1. MgZnSn2O6 [R3], +2% biaxial strain in the (11-20) plane: PBE energy relative to the unstrained cell 6.144 meV/atom, mean in-plane stress, positive in tension 4.239 GPa
2. VSnSe4 [P-3m1]: PBE+D3(BJ) volume 22.4 Å³/atom
3. potassium dichloroargentate (KAgCl2) [Cm]: PBEsol formation energy -1.09 eV/atom
4. ordered SrHf0.5Zr0.5O3 [Pmma]: PBE energy relative to the C2/m order 0.303 meV/atom
5. ordered Sn0.5Ge0.5 [Pmma], +0.75% [100]/[010] shear strain: PBE+D3(BJ) energy relative to the unstrained cell 0.108 meV/atom, shear stress 0.152 GPa
6. ordered PbS0.75Se0.25 [Cmmm]: optB86b-vdW (remark: doubtful: it includes the strain energy of another functional's geometry) energy relative to the I4/mmm order -2.505 meV/atom
7. CdMgO3Zn [P3m1], (0001) biaxial strain, ε = -0.5%: PBEsol strain normal to the (0001) plane 0.538 %
8. ordered Sc0.5Al0.5N [P3m1], uniaxial strain ε = -1.2% along [11-20]: HSEsol calculated smallest direct gap 4.478 eV
9. LaNbO6Pb2 [P4/mmm]: MACE-MPA-0 (machine-learned potential) lowest optical phonon at the zone centre (negative if imaginary) -314.9 cm⁻¹
10. ordered PtGe0.5Si0.5 [P21/m]: PBE density of states within about 0.2 eV of the Fermi level 0.271 states/eV per atom
11. AsO8PSc2 [I-4m2], (001) biaxial strain, ε = -0.75%: mBJ electron effective mass 0.89 m_e
12. Gd9W3MoP [P63/mmc]: PBE+U magnetic moment 4.96 μB/atom
13. ordered W0.25Mo0.75N [P3m1], (0001) biaxial strain, ε = -0.8%: LDA calculated band gap 0.00 eV
14. Ge2Si2C [R3m], -2% biaxial strain in the (0001) plane: PBEsol strain normal to the (0001) plane 1.162 %
15. Bi2CaLaO6 [Fm-3m]: optB88-vdW (remark: doubtful) density of states within about 0.2 eV of the Fermi level 0.561 states/eV per atom
16. C2FSc3 [P-3m1]: PBEsol bulk modulus 118 GPa
17. HfO8Sn3 [I-42m], at 7.5 GPa: PBEsol volume 10.9 Å³/atom
18. rocksalt cobalt(II) oxide: RPBE (remark: not the ground state) calculated band gap 0.00 eV
19. Bi2InSbTe6, two-dimensional crystal, biaxial strain ε∥ = +0.5%: PBEsol calculated smallest direct gap 0.853 eV
20. rhombohedral AlBiO3, uniaxial strain ε = -2.4% along [0001]: PET-MAD-S 1.6 (machine-learned potential) energy relative to the unstrained cell 4.821 meV/atom, uniaxial stress, positive in tension -5.889 GPa
21. CdINZn [R3m]: SCAN (remark: doubtful: it includes the strain energy of another functional's geometry) formation energy 0.14 eV/atom
22. Ba2CoMoO6 [Fm-3m]: r2SCAN spin polarisation near the Fermi level -100 %, largest spin moment on one atom 2.713 μB [experimental value: ordered moment = 2 μB (for Co, 4 K, neutron diffraction)]
23. SnSe, sheet: LDA calculated band gap 0.59 eV
24. L10 CoPt [P4/mmm]: CHGNet 0.3.0 (machine-learned potential) lowest optical phonon at the zone centre (negative if imaginary) 79.08 cm⁻¹
25. Se2Sn3Te [I4/mmm], (100)-plane biaxial strain: +2%, cell clamped out of plane: PBEsol energy relative to the unstrained cell 7.924 meV/atom, mean in-plane stress, positive in tension 2.149 GPa
26. C2O6Si [C222]: SevenNet-0+D3(BJ) (machine-learned potential) formation energy -1.44 eV/atom
27. ordered AlAs0.25Sb0.75 [R3m]: SevenNet-0 (machine-learned potential) formation energy -0.24 eV/atom
28. GaO3Sc [R32], keeping the ScAlO3 lattice: r2SCAN (remark: doubtful) hole mass (harmonic mean over directions) 2.409 m_e
29. CdHgMgSe3 [P3m1]: PET-MAD-S 1.6 (machine-learned potential) bulk modulus 48 GPa
30. ordered Hf0.75Zr0.25O2 [P-4m2], (001) biaxial strain, ε = +2.4%: LDA calculated smallest direct gap 3.804 eV
31. Ta6CAsN4 [Pm]: PBE volume 13.0 Å³/atom
32. L12 Ir3Nb: PBE lowest optical phonon at the zone centre (negative if imaginary) 131.4 cm⁻¹